Calculated properties

Calculations on the cerium palladium silicide CePdSi (space group P63/mmc) with r2SCAN meta-GGA yield a V/N of 20.5 A^3/atom.
Calculations on C6H8N10O10 (space group P-1) with r2SCAN+D3(BJ) (remark: doubtful: the cell isn't fully relaxed) yield a V/N of 9.9 A^3/atom. Experiment gives it a volume of 10.11 Å³/atom (173 K, diffraction).
With SCAN0, we obtain for Ba2SH2 (space group I4/mmm) (at the lattice parameters of Ra2SH2) an onset energy of strong light absorption (abs. coeff. 10/μm) of 4.834 eV, a reflectance at 589 nm of 11.19 %, a refractive index at a wavelength of 589 nm of 2.005, a k at 589 nm of 0.000, a refractive index at a wavelength of 193 nm of 2.776 and a k at 193 nm of 1.052.
With r2SCAN meta-GGA, we obtain for sodium pyrosilicate (space group P2/c) (+2% biaxial strain parallel to (001), zero out-of-plane strain) an avg. NN distance r_NN of 1.891 angstrom, a minimum first-shell distance around Na of 2.246 angstrom and a maximum first-shell Na–neighbour separation r_max of 2.517 angstrom.
Calculations on WPBi (space group I4/mmm) with DFT-LDA (remark: doubtful: it includes the strain energy of another functional's geometry) yield a ΔH_f of -0.07 eV per atom.
Calculations on SrNiSe3 (space group P63mc) with AM05 (remark: doubtful) yield a ΔH_f of -0.81 eV per atom.
With rVV10, we obtain for C10H10Br4N2Pt (space group C2/m) a calculated bandgap of 0.60 eV.
With DD-r2SCANH, we obtain for RaMnTeO6 (space group P312) (under 6 GPa pressure) a calculated bandgap of 4.69 eV.
Calculations on YAlCO (space group R-3m) (uniaxial [11-20] strain of -2.4%, laterally clamped) with DFT (PBEsol) yield a calculated bandgap of 0.37 eV.
With HSE06+D3, we obtain for carbon disulfide (space group Cmce) a calculated min. direct gap of 4.269 eV.
With optB88-vdW, we obtain for the gold indium tin antimonide Au4In3Sn3Sb2 (space group R3m) (+1% biaxial strain parallel to (0001), zero out-of-plane strain) a calculated bandgap of 0.00 eV.
With DFT (PBEsol), we obtain for Nb3TiB2Sn2 (space group P3m1) (at the lattice parameters of Nb3TiC2Sn2) an elastic stiffness constant C33 of 307.0 GPa, an elastic stiffness constant C44 of 139.9 GPa, a Poisson's ratio ν_H in the Hill approximation of 0.276, a longitudinal wave velocity of the polycrystalline aggregate of 6.299 km s⁻¹, a S-wave velocity of the polycrystalline material of 3.505 km s⁻¹ and a θ_D^el of 468.3 K.